DFT results

1. SnO2 (space group Pbca), +0.5% (001) biaxial strain: PBEsol volume 11.1 Å³ per atom; vs expt.: unstrained SnO2 (P42/mnm): volume 11.97 Å³/atom (diffraction)
2. RhB2 (space group Pmmn): PBEsol volume 9.1 Å³ per atom